V<sub>3</sub>Se<sub>4</sub> (#12) / PBEsol+DMFT / largest persistent d-electron local moment in the paramagnet: 2.389 μB / largest instantaneous d-electron local moment: 2.724 μB
InGa2N2As (P3m1), neutral N vacancy (next to 4 Ga), 48-atom cell / r2SCAN+D4 (remark: doubtful) / net spin magnetization integrated over the cell: 0.110 μB / maximum atom-resolved spin moment: 0.008 μB
Ir<sub>2</sub>WV (#74) / HSE06 hybrid DFT / ΔH<sub>f</sub>: -0.43 eV/atom
ordered Cd<sub>0.75</sub>Zn<sub>0.25</sub>S<sub>0.5</sub>Se<sub>0.5</sub> (#38), neutral missing cadmium atom (VCd) (next to 4 S and 2 Se), periodic cell with 32 atoms / TASK (remark: doubtful: the moment doesn't fit the electron count, so bands are partly filled on this k-mesh) / net spin magnetization integrated over the cell: 0.978 μB / maximum atom-resolved spin moment: 0.279 μB
Ga<sub>3</sub>PtZr<sub>4</sub> (#25), palladium-on-platinum substitution (PdPt), 1 in every 4 substituted / DFT-LDA (remark: doubtful: it includes the strain energy of another functional's geometry) / substitution energy E<sub>sub</sub>: 0.89 eV
CaCs<sub>2</sub>F<sub>4</sub> (#139), (001) surface plane, slab thickness = 22.1 Å / vdW-DF-cx / ionisation energy: 5.96 eV
WCrN<sub>2</sub> (#8) / PBEsol+DMFT / largest persistent d-electron local moment in the paramagnet: 2.356 μB / largest instantaneous d-electron local moment: 2.796 μB
ThNF (#166), (10-10) surface plane, slab thickness = 4.6 Å / HSE06 hybrid DFT / E<sub>surf</sub>: 1.52 J m-2
Ag<sub>2</sub>YMg (#123) / MACE-MPA-0 (machine-learned potential) / isotropic shear modulus μ (Hill approximation): 23.38 GPa / VRH-averaged elastic modulus E: 61.05 GPa / C11: 74.99 GPa / C12: 44.47 GPa / C13: 41.09 GPa / C33: 68.79 GPa
SiP (#164), tin-on-silicon substitution (SnSi), 1 in every 18 substituted / HISS / theoretical largest energy gap near the Fermi level: 1.182 eV / theoretical gap between the highest occupied and lowest unoccupied levels: 1.182 eV [measured: undoped SiP (Cmc21): band gap 1.71 eV]
bct Pa, zirconium substitutional (ZrPa), 1 in every 32 substituted / r2SCAN meta-GGA / a-axis lattice constant: 3.922 Å / unit-cell parameter c: 3.172 Å / ⟨d⟩ from the doped site to its 10 NNs: 3.206 Å / relative change in volume per atom: -0.193 %
Sc<sub>4</sub>SbTeSe<sub>2</sub> (#10) / r2SCAN meta-GGA / theoretical band gap: 0.00 eV